Computed values

According to GGA-PBEsol, Pb3SnRu2O9 [P4/mmm] (+3% biaxial strain in the (001) plane) has a strain perpendicular to the (001) plane of -1.784 %. According to GGA-PBE, Pd [Fm-3m] has an average volume per atom of 15 Å³ per atom. When it is measured, the volume is 14.75 Å³/atom (diffraction). According to GGA-PBE, Sc2BiLaO6 [P4/mmm] has an average volume per atom of 14 Å³ per atom. At the rev-vdW-DF2 level, PbTiLa [P63/mmc] shows an average DOS within approximately ±0.2 eV of the Fermi level of 1.135 states/eV per atom. According to rev-vdW-DF2, PdP6H12O4 [C2/m] has a ΔH_f of -0.4 eV per atom. According to LDA, Ge3C [P-6m2] has a compression modulus of 98 GPa. At the GGA-PBE level, full-Heusler MnNi2Sb shows an average volume per atom of 14 Å³ per atom. Measurements on it find a volume of 13.50 Å³/atom (diffraction). At the PBE+D3(BJ) level, VOF3 [P-421m] shows a ΔH_f of -2.6 eV per atom. At the MACE-MPA-0 (machine-learned potential) level, TiZnO3 [C2/m] shows an average volume per atom of 12 Å³ per atom. At the PET-MAD-S 1.6 (machine-learned potential) level, GaIn3P4 [P-43m] (-1% uniaxial deformation along [111]) shows an average volume per atom of 24 Å³ per atom. At the LDA level, Sb2STe2 [R3m] (+1% biaxial strain in the (0001) plane, other dimensions held) (remark: without LO-TO splitting) shows a highest phonon wavenumber at q = 0 (without LO–TO splitting) of 203 cm⁻¹. At the GGA-PBE level, GaAlAsSb [Pmm2] shows a lattice constant a of 4.230 Å, a b-axis length of 4.238 Å, a unit-cell parameter c of 5.980 Å, a density of 4.545 g/cm³, a mean NN distance of 2.559 Å and a shortest bond length from Al to its first coordination sphere of 2.521 Å.